Band gap: theory against experiment

CsPb2Cl5 (I4/mcm). Calculations give 4.74 eV with HSE06@PBE, 3.60 eV with LDA, 4.08 eV with SCAN and 3.66 eV with PBEsol+D3. In the lab it is 4.27 eV (optical gap, from a direct Tauc plot, at an unstated temperature, by optical absorption, on a thin single-crystal plate) and 4.27 eV (optical gap, tetragonal layered, optical absorption).

fcc Ir. Calculations give 0.00 eV with TM, 0.00 eV with HSE06, 0.00 eV with MGGAC, 0.00 eV with LDA and 0.00 eV with MN12-SX. In the lab it is 0 eV (a metal, no gap).

TiB (Pnma). Calculations give 0.00 eV with r2SCAN, 0.00 eV with PBEsol, 0.00 eV with PBE, 0.00 eV with HSE06 and 0.00 eV with LDA. Experiment gives 0 eV (a metal, no gap).

ThPt4Ge12 (Im-3). Calculations give 0.00 eV with r2SCAN and 0.00 eV with PBE. Experiment gives 0 eV (a metal, no gap).